Calculated properties

BaSrTi2O6 (space group Amm2), +1% uniaxial strain along [100] by rigid-ion Morse (force field) (remark: doubtful) => cell volume per atom 12.5 A^3/atom
orthorhombic ordered Mg0.5Zn0.5O (space group Ima2) by LDA => cell volume per atom 12.0 A^3/atom
orthorhombic LiMnRhO4 (space group Imma), +1% axial strain in the [100] direction by PET-OMat-S (machine-learned potential) => cell volume per atom 10.7 A^3/atom
high quartz (silica), +1.5% (10-10) biaxial strain by MACE-MPA-0 (machine-learned potential) => cell volume per atom 14.2 A^3/atom [observed: unstrained SiO2 (P6222): volume = 13.23 Å³/atom (diffraction)]
orthorhombic CuSn4 (space group Ccce) by CHGNet 0.3.0 (machine-learned potential) => cell volume per atom 24.8 A^3/atom
monoclinic LaAs3O8 (space group Cm) by MACE-MPA-0 (machine-learned potential) => cell volume per atom 13.7 A^3/atom
trigonal HfZrCrN3 (space group P3m1) by PBE => cell volume per atom 10.8 A^3/atom
tetragonal ordered In0.5Al0.5YN2 (space group P-4m2) by r2SCAN => cell volume per atom 14.9 A^3/atom
rhombohedral BaMgC2O6 (space group R-3m) by PBE => cell volume per atom 12.6 A^3/atom [observed: volume = 12.21 Å³/atom (diffraction)]
rhombohedral YGaAl2O6 (space group R32) by PBE => cell volume per atom 10.0 A^3/atom
monoclinic TiTaWSi6 (space group P2), +3% axial strain in the [001] direction by PET-OMat-S (machine-learned potential) => cell volume per atom 14.4 A^3/atom
SiGe3 (space group P3m1) by PBEsol => cell volume per atom 22.1 A^3/atom
monoclinic ordered Sn0.75Ge0.25 (space group C2/c), -1.2% (001) biaxial strain by PBEsol => cell volume per atom 24.5 A^3/atom
orthorhombic ordered InP0.5As0.5 (space group Ima2) by MACE-MPA-0 (machine-learned potential) => cell volume per atom 28.1 A^3/atom
cubic zinc metatitanate (space group Pm-3m), 8 GPa by r2SCAN => cell volume per atom 10.6 A^3/atom
Cu5NiSn2 (space group Pmm2), -1.2% uniaxial strain along [001] by LDA => cell volume per atom 13.2 A^3/atom